Measurements on K3SbS4 (Cmc21) find a = 10.731, b = 11.279, c = 7.709 Å (powder, 295 K, synchrotron X-ray diffraction, on the paper's own axes). orthorhombic K₃SbS₄ was studied in DFT (LDA), where its a equals 10.316 Å, its b equals 10.969 Å and its lattice constant c equals 7.471 Å.
As measured, Ca3Fe2Si3O12 (Ia-3d) has a = 12.048 Å (andradite). Ca3Fe2Si3O12 in Ia-3d was studied in optB88-vdW, where its a equals 12.123 Å.
In experiments on I (Cmce), a = 7.258, b = 4.783, c = 9.824 Å (293 K, selected crystallographic value, on the paper's own axes). Within revTPSS, orthorhombic I is found to have an a of 8.100 Å, a b of 4.527 Å and a lattice constant c of 9.925 Å.
When ZnSiAs2 (I-42d) is measured, a = 5.61, c = 10.88 Å. Within HSE06+D3, chalcopyrite ZnSiAs₂ is found to have an a of 5.554 Å and a lattice constant c of 10.785 Å.